DFT results

formula  symmetry  experiment  functional  result
MnNiS2  P-3m1  -  r2SCAN  largest atomic moment 4.44 μB; magnetisation 1.25 T
InZn3Mn12C4  Im-3m  -  PBE  largest atomic moment 2.05 μB; magnetisation 1.35 T; size of the spin polarisation at Fermi level 70 %; lead of parallel spins over the best other order 15 meV per magnetic atom
TaPtSi  P4/nmm  -  PBE  net magnetic moment 0.00 μB per atom
ordered Ba0.5Sr0.5HgO2  Pnnm  -  r2SCAN  volume 21.9 Å³ per atom
BeCo2V  Fm-3m  -  r2SCAN  formation energy -0.27 eV per atom
AuNaF4  I4/mcm  density 5.88 g/cm³ (KBrF4 type, powder, X-ray density)  r2SCAN  density 5.98 g/cm³; cohesive energy 3.25 eV/atom
β-ZnP2  -  ZnP2 (P41212): volume 19.99 Å³/atom (diffraction)  r2SCAN  volume 19.6 Å³ per atom
V2KH5  C2/m  -  r2SCAN  density 2.42 g/cm³; energy above competing phases 146 meV/atom; cohesive energy 2.91 eV/atom